DFT results

Task: estimate the PW91 result for ZnGeN2 [R3m] (+0.8% biaxial strain in the (0001) plane) (remark: without LO-TO splitting).
Answer: highest Γ-point phonon frequency 725 1/cm
In experiments on unstrained ZnGeN2 (Pna21), the highest zone-centre phonon is 785.9 cm⁻¹ (single crystal, polarized micro-Raman).

Q: What does DFT-PBEsol give for CoNi3Si2 [P21/m] (+3.6% biaxial strain in the (001) plane)?
A: The computed band gap is 0.00 eV.

Task: estimate the DFT-PBE result for Ba3Ti2SnO9 [No. 35] (+2.4% uniaxial strain along [010]).
Answer: computed band gap 2.42 eV

Q: What does HSE06@PBE give for a sheet of SrBi2O4 (+1.5% biaxial strain in its plane)?
A: The computed band gap is 4.11 eV.

Task: estimate the DFT-PBEsol result for SbBiO4 [No. 63].
Answer: computed band gap 1.81 eV

Task: estimate the DFT-PBE result for SnO [Fm-3m].
Answer: E_f -0.85 eV per atom
Experiment gives SnO (P4/nmm) a formation enthalpy of -68.4 kcal/mol, or -1.48 eV/atom (single crystal, 298 K).

Task: estimate the MACE-MPA-0 (machine-learned potential) result for LiAgS [No. 129].
Answer: E_f -0.62 eV per atom

Q: What does WC give for BAl2As2Sb [No. 8] (remark: doubtful: the gap is so narrow that the bands may be crossed or inverted)?
A: The computed E_g (direct) is 0.109 eV.